First-principles data

Q: What does DFT-PBE give for delta-TiH$_2$ (at 9 GPa)?
A: The unit-cell edge length a is 4.339 Å, the density ρ is 4.056 g/cm3, the mean nearest-neighbour distance is 1.879 Å, the minimum first-shell coordination distance d$_{min}$ of Ti is 1.879 Å, the maximum distance from Ti to its first-shell neighbors is 1.879 Å and the relative change in volume ΔV/V$_0$ is -5.555 %.
In the lab, TiH2 (fcc, Fm-3m) at ambient pressure shows a density of 3.752 g/cm³. In the lab, TiH2 (δ (fcc), Fm-3m) at ambient pressure shows a = 4.424 Å (hydrogen-saturated, H/M = 2.0, XRD).

Task: estimate the DFT-PBE result for La2Fe2Zn3Pb (Cmcm).
Answer: unit-cell edge length a 4.547 Å, lattice constant b 16.53 Å and lattice parameter c 9.105 Å

Q: What does DFT-PBE give for NdNi2P4 (Fddd)?
A: The unit-cell edge length a is 5.158 Å, the lattice constant b is 9.291 Å and the lattice parameter c is 19.22 Å.

Q: What does DFT-PBEsol give for ZrTiO4 (Cm)?
A: The unit-cell edge length a is 12.79 Å, the lattice constant b is 3.865 Å, the lattice parameter c is 6.773 Å, the density ρ is 4.212 g/cm3, the mean nearest-neighbour distance is 1.913 Å and the cell angle beta (conventional cell) is 107.0 deg.
When ZrTiO4 (orthorhombic, Pbcn) is measured, the density is 5.15 g/cm³ (theoretical density from unit cell).

Task: estimate the DFT-PBE result for Ba$_2$MgB$_6$O$_{12}$ (#148) (at 3 GPa).
Answer: unit-cell edge length a 7.081 Å, lattice parameter c 16.59 Å, density ρ 3.842 g/cm3, mean nearest-neighbour distance 1.524 Å, minimum first-shell coordination distance d$_{min}$ of O 1.327 Å and maximum distance from O to its first-shell neighbors 1.416 Å
Experimentally, Ba2MgB6O12 (R-3) at ambient pressure has a = 7.094, c = 16.721 Å (293 K, diffraction).

Q: What does DFT-PBEsol give for 312 MAX phase Ti$_3$C$_2$Ge?
A: The unit-cell edge length a is 3.067 Å, the lattice parameter c is 17.71 Å, the density ρ is 5.529 g/cm3, the mean nearest-neighbour distance is 2.202 Å, the minimum first-shell coordination distance d$_{min}$ of Ge is 2.729 Å and the maximum distance from Ge to its first-shell neighbors is 3.067 Å.
In the lab, it shows a = 3.07, c = 17.76 Å and a density of 5.55 g/cm³ (theoretical density from lattice parameters).

Q: What does DFT-PBE give for Al$_2$S$_3$ (#167) (under biaxial strain of -1.5% in the (0001) plane)?
A: The unit-cell edge length a is 5.982 Å, the lattice parameter c is 16.60 Å, the density ρ is 2.908 g/cm3, the mean nearest-neighbour distance is 2.370 Å, the minimum first-shell coordination distance d$_{min}$ of Al is 2.370 Å and the maximum distance from Al to its first-shell neighbors is 2.453 Å.
As measured, unstrained Al2S3 (γ, R-3c) has a density of 2.36 g/cm³.

Q: What does DFT-PBEsol give for TiSiC2 (P3m1) (+1.6% biaxial strain in the (0001) plane)?
A: The unit-cell edge length a is 3.255 Å, the lattice parameter c is 20.52 Å, the density ρ is 3.528 g/cm3, the mean nearest-neighbour distance is 1.928 Å, the minimum first-shell coordination distance d$_{min}$ of Ti is 1.978 Å and the maximum distance from Ti to its first-shell neighbors is 2.090 Å.

Q: What does DFT-PBEsol give for ordered Ga$_{0.5}$Al$_{0.5}$As$_{0.5}$Sb$_{0.5}$ (#25) (-1.5% [100] uniaxial strain)?
A: The unit-cell edge length a is 4.184 Å, the lattice constant b is 4.121 Å, the lattice parameter c is 5.938 Å, the density ρ is 4.758 g/cm3, the mean nearest-neighbour distance is 2.517 Å and the minimum first-shell coordination distance d$_{min}$ of Sb is 2.604 Å.

Q: What does DFT-PBEsol give for AlSb (#216)?
A: The unit-cell edge length a is 6.155 Å, the density ρ is 4.236 g/cm3, the mean nearest-neighbour distance is 2.665 Å, the minimum first-shell coordination distance d$_{min}$ of Sb is 2.665 Å and the maximum distance from Sb to its first-shell neighbors is 2.665 Å.
Experiment gives it a = 6.14 Å (300 K) and a density of 4.26 g/cm³ (300 K).

Q: What does DFT (LDA) give for ordered Ge$_{0.5}$Si$_{2.5}$N$_4$ (#6) (under biaxial strain of -2.25% in the (100) plane)?
A: The unit-cell edge length a is 7.698 Å, the lattice constant b is 2.858 Å, the lattice parameter c is 7.491 Å, the density ρ is 3.738 g/cm3, the mean nearest-neighbour distance is 1.718 Å and the minimum first-shell coordination distance d$_{min}$ of Ge is 1.768 Å.

Task: estimate the DFT-PBE result for Si$_3$Ge$_2$C$_3$ (#35) (under biaxial strain of +1.5% in the (001) plane).
Answer: unit-cell edge length a 6.793 Å, lattice constant b 6.905 Å, lattice parameter c 4.716 Å, density ρ 3.986 g/cm3, mean nearest-neighbour distance 2.035 Å and minimum first-shell coordination distance d$_{min}$ of C 1.971 Å

Q: What does DFT-PBE give for rhombohedral AlF$_3$ (at 6 GPa)?
A: The unit-cell edge length a is 4.731 Å, the lattice parameter c is 12.57 Å, the density ρ is 3.434 g/cm3, the mean nearest-neighbour distance is 1.808 Å, the minimum first-shell coordination distance d$_{min}$ of Al is 1.808 Å and the maximum distance from Al to its first-shell neighbors is 1.808 Å.
Experiment gives AlF3 (VF3 type, R-3c) at ambient pressure a = 4.925, c = 12.448 Å. Experiment gives AlF3 (trigonal, R-3c) at ambient pressure a density of 3.1 g/cm³.

Q: What does DFT-PBEsol give for ordered W$_{0.25}$Mo$_{0.75}$N (#10) (-0.5% [010] uniaxial strain)?
A: The unit-cell edge length a is 4.911 Å, the lattice constant b is 2.821 Å, the lattice parameter c is 5.670 Å, the density ρ is 11.15 g/cm3, the mean nearest-neighbour distance is 2.158 Å and the minimum first-shell coordination distance d$_{min}$ of W is 2.155 Å.

Q: What does PBE+D3(BJ) give for NbWS2Se2 (P3m1) (+3% biaxial strain in the (0001) plane)?
A: The unit-cell edge length a is 3.383 Å, the lattice parameter c is 12.22 Å, the density ρ is 6.836 g/cm3, the mean nearest-neighbour distance is 2.499 Å, the minimum first-shell coordination distance d$_{min}$ of Nb is 2.464 Å and the maximum distance from Nb to its first-shell neighbors is 2.603 Å.

Task: estimate the DFT-PBE result for ordered SnS$_{0.25}$Se$_{0.25}$Te$_{0.5}$ (#10) (under biaxial strain of -1.5% in the (001) plane).
Answer: unit-cell edge length a 7.412 Å, lattice constant b 4.297 Å, lattice parameter c 7.650 Å, density ρ 6.064 g/cm3, mean nearest-neighbour distance 3.011 Å and minimum first-shell coordination distance d$_{min}$ of Sn 2.955 Å

Q: What does PBE+U give for Li5Ag3CrO6 (P63cm)?
A: The unit-cell edge length a is 5.647 Å and the lattice parameter c is 12.87 Å.

Q: What does DFT-PBEsol give for Li$_2$La$_2$Zr$_3$Se$_{10}$ (#139) (at 4 GPa)?
A: The unit-cell edge length a is 5.084 Å, the lattice parameter c is 29.32 Å, the density ρ is 5.940 g/cm3, the mean nearest-neighbour distance is 2.618 Å and the ⟨d⟩ from the Zr site to its 6 NNs is 2.595 Å.

Task: estimate the rev-vdW-DF2 result for MnNbS4 (Amm2) (+0.8% biaxial strain in the (100) plane).
Answer: unit-cell edge length a 11.71 Å, lattice constant b 3.318 Å, lattice parameter c 5.634 Å, density ρ 4.190 g/cm3, mean nearest-neighbour distance 2.390 Å and minimum first-shell coordination distance d$_{min}$ of Nb 2.463 Å

Q: What does DFT-PBEsol give for CoZnTe$_2$ (#160)?
A: The unit-cell edge length a is 4.137 Å, the lattice parameter c is 20.26 Å, the density ρ is 6.296 g/cm3, the mean nearest-neighbour distance is 2.503 Å, the minimum first-shell coordination distance d$_{min}$ of Te is 2.473 Å and the maximum distance from Te to its first-shell neighbors is 2.630 Å.

Q: What does DFT-PBE give for V$_8$CN (#123) (at 9 GPa)?
A: The unit-cell edge length a is 3.902 Å, the lattice parameter c is 7.790 Å, the density ρ is 6.071 g/cm3, the mean nearest-neighbour distance is 2.106 Å, the minimum first-shell coordination distance d$_{min}$ of C is 1.951 Å and the maximum distance from C to its first-shell neighbors is 1.963 Å.

Task: estimate the DFT-PBEsol result for Cu3Au-type Pd$_3$Sn (+0.5% [111] uniaxial strain).
Answer: unit-cell edge length a 3.979 Å, density ρ 11.55 g/cm3, mean nearest-neighbour distance 2.807 Å, minimum first-shell coordination distance d$_{min}$ of Pd 2.807 Å, maximum distance from Pd to its first-shell neighbors 2.819 Å and mean lateral strain ε$_{lat}$ -0.145 %
Experimentally, unstrained Pd3Sn (Pm-3m) has a = 3.967 Å (diffraction).

Task: estimate the DFT-PBEsol result for TiNbGeSi$_3$ (#5).
Answer: unit-cell edge length a 4.824 Å, lattice constant b 8.333 Å, lattice parameter c 4.945 Å, density ρ 5.691 g/cm3, mean nearest-neighbour distance 2.556 Å and cell angle beta (conventional cell) 119.1 deg

Task: estimate the r2SCAN+D3(BJ) result for AlB$_4$N$_3$As$_2$ (#8) (at 3 GPa).
Answer: unit-cell edge length a 7.951 Å, lattice constant b 6.501 Å, lattice parameter c 5.000 Å, density ρ 3.542 g/cm3, mean nearest-neighbour distance 1.583 Å and minimum first-shell coordination distance d$_{min}$ of B 1.410 Å